Simulation summary

hexagonal calcia (CaO) in P63/mmc by r2SCAN -> volume per atom 16.4 Å3/atom [expt.: CaO (Fm-3m): volume 13.94 Å³/atom (298 K, diffraction)]
hexagonal LaMgSn in P63/mmc by BLYP -> N(E) within ~0.4 eV of E_F 0.605 states/eV per atom
PtSe4Ti, indium-for-titanium substitution (In(Ti)) in a sheet, 1 in 6 by PBEsol -> theoretical maximum bandgap in the neighbourhood of the Fermi energy 0.481 eV, theoretical gap between the highest occupied and lowest unoccupied levels 0.000 eV
Cu2HgSnTe4 in I-42m, Se substituting for Hg, 1 in 4 by HSE06 -> ΔE_sub 1.83 eV
hexagonal CuLuSi in P63/mmc by PBEsol -> enthalpy of formation -0.68 eV/atom
monoclinic Pd3PtSe8 in C2/m, neutral selenium self-interstitial (Se(i)), 36-atom cell, from the pure elements by SevenNet-l3i5 (machine-learned potential) (remark: doubtful: it includes the strain energy of another functional's geometry) -> E_f 1.43 eV
FeCo4Pt in P6/mmm by MACE-MPA-0 (machine-learned potential) -> elastic stiffness coefficient c44 32.30 GPa, Poisson's ratio ν_H in the Hill approximation 0.361, speed of sound (longitudinal, polycrystalline) 5.169 km s⁻¹, polycrystalline transverse sound velocity 2.409 km s⁻¹, Debye temperature from elastic wave velocities 350.4 K
monoclinic As4Ga3In5P4 in Cm by PBEsol -> mixing enthalpy with respect to Pmc21 In2PAs and Pmc21 Ga2PAs 22.83 meV per atom
tetragonal Br2Cs2ORb2 in I4/mmm by HSE06 -> theoretical VBM–CBM gap 2.07 eV
tetragonal Ta2VW3 in P4/mmm, neutral tungsten vacancy (Vac(W)) (14-fold site), 24-atom cell, from the pure elements by MS-B86bl (remark: doubtful: it includes the strain energy of another functional's geometry) -> E_f 3.63 eV
W2Mo2Ir3Pt in Pmm2, neutral W vacancy, 32-atom cell by HSE03 -> N(E) within ~0.4 eV of E_F 0.586 states/eV per atom
tetragonal Ag4CaSr3 in P4/mmm, neutral strontium vacancy (V(Sr)) (site 2 of 3), 32-atom cell, from the pure elements by PBEsol -> E_f 1.53 eV
hexagonal indium bismuthide (InBi) in P-6m2, mercury-for-indium substitution (Hg(In)), 1 in 18 by r2SCAN (remark: doubtful) -> ΔE_sub -0.36 eV
rhombohedral CaCu2Si in R-3m by PET-OMat-S (machine-learned potential) -> modulus of rigidity (Hill average) 40.78 GPa, Hill Young's modulus E_H 102.7 GPa, elastic stiffness coefficient c11 185.0 GPa, elastic stiffness coefficient c12 44.43 GPa, elastic stiffness coefficient c13 22.07 GPa, elastic stiffness coefficient c33 115.6 GPa
monoclinic HfN8Sc3Ti4 in C2/m by r2SCAN -> volume per atom 10.5 Å3/atom
trigonal Cl6KLiPd in P312, neutral chlorine self-interstitial (Cl(i)), 27-atom cell by r2SCAN -> greatest distance moved by any host atom 0.166 angstrom
BaPdP in P-6m2, (11-20) surface, 6.2 Å film by r2SCAN -> average distance from each atom to its closest neighbor 2.647 angstrom, film thickness measured between the outermost atomic centers 4.470 angstrom, minimum interatomic distance 2.317 angstrom
tetragonal LuNbO8Si2 in I-4, neutral silicon vacancy (V(Si)) (site 1 of 2), 60-atom cell by HSE06 -> theoretical maximum bandgap in the neighbourhood of the Fermi energy 2.595 eV, theoretical gap between the highest occupied and lowest unoccupied levels 2.595 eV, net spin magnetic moment per cell 4 Bohr magnetons, highest spin moment of any atom 0.759 Bohr magnetons
rhombohedral In2Se6Ta3 in R32 by HSE06 -> theoretical VBM–CBM gap 0.00 eV
orthorhombic Cd4Se2Te3Zn (010) in Imm2, 8.8 Å film by MACE-MPA-0 (machine-learned potential) -> surface energy σ 0.20 J m⁻²
tetragonal Pd5Ti3 in P4/mmm, germanium-for-titanium substitution (Ge(Ti)) (next to 10 Pd and 4 Ti), 1 in 12 by r2SCAN -> cell length a 3.265 angstrom, lattice constant c 11.53 angstrom, doped-site bond distance d_avg, averaged over the 14 nearest neighbours 2.894 angstrom, relative change in volume per atom -0.307 %
TaSnSe4 in C2/m by LDA -> theoretical VBM–CBM gap 0.00 eV
Sr2CaO3 in P-3m1, (10-10) surface, 9.2 Å film by HLE16 -> ionisation energy 3.73 eV
GaIn2Mg3, film with its surfaces parallel to the (010) planes, about 14 Å thick ({110} on the underlying tetragonal axes), with Al for the outermost Ga by HSE06 -> vacuum work function 3.90 eV